DFT-PBEsol predicts that Ta2RhRu (P4/mmm, no. 123) (remark: without LO-TO splitting) has a highest Γ-point phonon frequency of 166 cm⁻¹.

DFT-r2SCAN gives Li2MgSnSe4 (P2/m, no. 10) (remark: without LO-TO splitting) a highest Γ-point phonon frequency of 307 cm⁻¹.

MACE-MPA-0 (machine-learned potential) gives Na2BaSnBr6 (R3) an elastic stiffness constant C44 of 7.29 GPa, a Poisson's ratio (Voigt–Reuss–Hill average) of 0.333, a longitudinal wave speed cL in a polycrystal of 2.523 km/s, an aggregate shear-wave velocity VS of 1.264 km/s and a Debye temperature from elastic constants of 128.1 K.

DFT-r2SCAN predicts that Sr2STe (P4/mmm, no. 123) has a lowest optical-branch frequency at the BZ center (negative for an imaginary mode) of 54.50 cm⁻¹.

DFT (LDA) predicts that Ba2ZrPbO6 (I4/m, no. 87) has an electron effective mass m* of 0.37 m_0.

WC predicts that CsCdCuSe2 (Cmme, no. 67) (remark: doubtful: it includes the strain energy of another functional's geometry) has a ΔHf of -0.64 eV per atom.

DFT-HSE06 gives Pb4STe3 (C2/m, no. 12) (+1.5% uniaxial strain along [010]) a calculated band gap of 1.05 eV.

DFT-PBEsol predicts that Sr2CuZn (Amm2, no. 38) has a Poisson's ratio (Voigt–Reuss–Hill average) of 0.291, a longitudinal wave speed cL in a polycrystal of 3.214 km/s, an aggregate shear-wave velocity VS of 1.744 km/s and a Debye temperature from elastic constants of 189.6 K.

PET-OMat-S+D3(BJ) (machine-learned potential) predicts that YAgTe2 (P2/m, no. 10) has a Hill shear modulus of 14.90 GPa, an E_VRH of 39.60 GPa, a Poisson's ratio (Voigt–Reuss–Hill average) of 0.329, a longitudinal wave speed cL in a polycrystal of 3.059 km/s, an aggregate shear-wave velocity VS of 1.544 km/s and a Debye temperature from elastic constants of 165.8 K.

DFT-PBEsol predicts that CaMg2Bi2 (P-3m1, no. 164) (+0.75% biaxial strain in the (0001) plane) has a lowest optical-branch frequency at the BZ center (negative for an imaginary mode) of 56.94 cm⁻¹, a mean phonon thermal conductivity κph at a temperature of 300 K of 3.943 W/(m·K), a lattice thermal conductivity perpendicular to the c axis at room temperature of 3.886 W/(m·K), a c-axis κ_lat at room temperature of 4.057 W/(m·K) and a mean κ_lat of the monoisotopic crystal at room temperature of 3.962 W/(m·K). When unstrained CaMg2Bi2 (P-3m1) is measured, the thermal conductivity is 2.91 W/(m K) (polycrystal, 295 K, less the electrons' part, measured total less Wiedemann-Franz electronic part). When unstrained CaMg2Bi2 (P-3m1) is measured, the thermal conductivity is 2.9 W/(m K) (polycrystal, 302 K, less the electrons' part).

DFT-r2SCAN predicts that CrMnCoSi (F-43m, no. 216) (remark: doubtful: the run may have ended in a false, metastable or unconverged electronic or spin state; without LO-TO splitting) has a highest Γ-point phonon frequency of 333 cm⁻¹.

DFT-PBEsol gives Hg3Mg3S5Te (P3m1, no. 156) an elastic stiffness constant C44 of 12.53 GPa, a Poisson's ratio (Voigt–Reuss–Hill average) of 0.374, a longitudinal wave speed cL in a polycrystal of 3.730 km/s, an aggregate shear-wave velocity VS of 1.675 km/s and a Debye temperature from elastic constants of 191.6 K.

DFT-r2SCAN predicts that MgRh6Si4 (P-6m2) has an average volume per atom of 14.0 Å^3/atom.

DFT-PBEsol gives Ca3AlO (Pm-3m, no. 221) a N(E) within ~0.2 eV of EF of 0.733 states/eV per atom.

vdW-DF3-opt2 predicts that HfTiZn (P4/nmm) has an average volume per atom of 17.5 Å^3/atom.

GW (G₀W₀@PBE) gives RbScGeCl6 (P312) (-2.25% biaxial strain in the (10-10) plane, other dimensions held) a calculated band gap of 5.70 eV.

DFT-r2SCAN predicts that RhMn (Pm-3m) has a calculated band gap of 0.00 eV.

r2SCAN+rVV10+SOC gives Ti3B4 (Immm, no. 71) a N(E) within ~0.2 eV of EF of 0.308 states/eV per atom.

DFT-r2SCAN gives MgLa2HfO6 (R-3, no. 148) (remark: doubtful: two programs disagree under PBEsol) an electron effective mass m* of 2.56 m_0.

DFT-r2SCAN predicts that PbSiGe2 (C2/m, no. 12) (+2% uniaxial strain along [010]) has an average volume per atom of 26.3 Å^3/atom.

DFT-r2SCAN gives BaCoIrO6 (P312, no. 149) a ΔHf of -1.47 eV per atom.

DFT-HSE06 predicts that K2NaIrH6 (Fm-3m, no. 225) (+1.6% biaxial strain in the (110) plane, other dimensions held) has a calculated band gap of 3.79 eV.

r2SCAN+rVV10 predicts that Pt2NiAl (P4/mmm, no. 123) has an average volume per atom of 13.4 Å^3/atom.

optB86b-vdW predicts that TaZr3Mo3Al (R3) has an average volume per atom of 18.1 Å^3/atom.